DFT results

hexagonal magnesium boron nitride; PET-OMat-S (machine-learned potential); volume 13 Å³/atom; vs measured: volume = 12.46 Å³/atom (diffraction)
MgZrIrCo (F-43m), under biaxial strain of +3% in the (110) plane; HSE12; volume 16 Å³/atom
Au2InGaS4 (I-4); MACE-MPA-0 (machine-learned potential); volume 23 Å³/atom
Sc₂Sb (P4/nmm); PET-MAD-S 1.6 (machine-learned potential); formation energy -0.9 eV/atom